Computed values

Within HSE06, Ba2SnTeS6 (Pmn21) is found to have a calculated electronic band gap of 1.43 eV.

Li2YAsO4 (P2/m) was studied in HSE06, where its calculated electronic band gap equals 2.41 eV.

AlHf2NbO8 (I-4m2) was studied in HSE06, where its calculated electronic band gap equals 4.16 eV.

ferroelectric LiTaO3 (R3c) was studied in evGW@r2SCAN, where its calculated electronic band gap equals 6.15 eV. As measured, it has an optical gap of 4.64 eV (single crystal, optical absorption).

C4H6N2Te2Ge (Pmmn) (under an applied pressure of 1 GPa) was studied in HSE06+D3, where its calculated electronic band gap equals 3.32 eV.

Within HSE06, SrPtH4 (Immm) is found to have a calculated electronic band gap of 2.48 eV.

SiH2Br2 (C2/c) (at 4 GPa) was studied in HSE06+D3, where its calculated electronic band gap equals 5.82 eV.

InGa5P6 (Pmm2) was studied in HSE06@PBE, where its calculated electronic band gap equals 2.14 eV.

K2PtBr6 (P4/mnc) (+0.75% biaxial strain parallel to (001)) was studied in PBEsol, where its calculated electronic band gap equals 1.31 eV.

Within HSE06+D3(BJ), C6H6N2OS2 (P21) (under an applied pressure of 2 GPa) is found to have a calculated electronic band gap of 2.59 eV.

ilmenite-type MgSiO3 (-1.5% [1-100] uniaxial strain) was studied in HSE06, where its calculated electronic band gap equals 8.30 eV. Experiment gives unstrained MgSiO3 (enstatite, Pbca) a band gap of 8.8 eV (300 K, normal-incidence specular reflectance).

Within N12, Cs2Mg2KTlTe4 (Cm) (+3% shear, axes [100] and [010]) is found to have a calculated electronic band gap of 1.70 eV.

C7H7N5O2S (P-1) (under an applied pressure of 3 GPa) was studied in HSEsol, where its calculated electronic band gap equals 4.58 eV.

PbB2Te4 (I422) was studied in AM05, where its calculated electronic band gap equals 0.83 eV.

In2Ga3As5 (Imm2) (+3% biaxial strain in the (001) plane) was studied in revPBE0, where its calculated electronic band gap equals 0.96 eV. Experimentally, Ga0.6In0.4As (alloy, F-43m) has a band gap of 0.9 eV (polycrystal, direct, n-type, extrapolated to 0 K, optical absorption).

ScO2 (P42/mnm) was studied in HISS, where its calculated electronic band gap equals 0.00 eV.